Simulation summary

- RuCo2PdSi8 in Pmmm: PBEsol cell volume per atom 13.8 Å3/atom
- rhombohedral Al₃GaO₆ in R3̄, +2% isotropic strain within the (0001) plane: PBEsol cell volume per atom 9.1 Å3/atom
- monoclinic Li₂Ag₃In₃ in Cm, +1.5% isotropic strain within the (001) plane: PBE cell volume per atom 19.6 Å3/atom
- triclinic WMo₃N₄ in P1̄: PBE cell volume per atom 10.1 Å3/atom
- tetragonal Ba₃Zr₂TiO₉ in P4/mmm: PBEsol cell volume per atom 14.0 Å3/atom
- TlGaSeTe in P4mm: PET-OMat-S (machine-learned potential) cell volume per atom 29.8 Å3/atom
- rhombohedral FeNi₅O₈ in R3̄m: PBE+U cell volume per atom 10.4 Å3/atom
- rhombohedral TiMo₂Ni₉ in R3m, -0.5% uniaxial deformation along [0001]: EAM (force field) cell volume per atom 11.9 Å3/atom
- tetragonal PtAl₂ (platinum dialuminide) in P4/mmm: PBEsol cell volume per atom 17.4 Å3/atom; vs lab value: PtAl2 (Fm-3m): volume = 17.20 Å³/atom (diffraction)
- wurtzite GaAs in P63mc: PBEsol cell volume per atom 22.7 Å3/atom; vs lab value: GaAs (F-43m): volume = 22.59 Å³/atom (diffraction)
- trigonal NiPbS₂ in P3̄m1: MACE-MPA-0 (machine-learned potential) (remark: doubtful: it relaxed to a cell whose proportions differ from the given one's by over 8%) cell volume per atom 19.2 Å3/atom
- RuNiAl2 in P4/mmm, -1% biaxial strain in the (110) plane: PBEsol cell volume per atom 12.4 Å3/atom